Calculated properties

When Li1 O2 (Fm-3m) is measured, the volume is 8.59 Å³/atom (diffraction). We ran LDA on Li1 O2 [R-3m] and found that its volume is 8.3 Å³/atom. We ran r²SCAN, with independent particles on C2 Re2 W1 [P63/mmc] and found that its film's extinction coefficient k at 365 nm is 2.79 and its film's refractive index n at 365 nm is 4.32. We ran r2SCAN on the Nb1 Rh1 Ta2 (110) surface [Fm-3m] and found that its work function is 4.54 eV. When Ba1 Ni9 P5 [P63/mmc] is calculated with r2SCAN, the density is 6.96 g/cm³, the energy above competing phases is -36 meV/atom, the cohesive energy is 4.76 eV/atom and the states at Fermi level is 0.55 per eV per atom.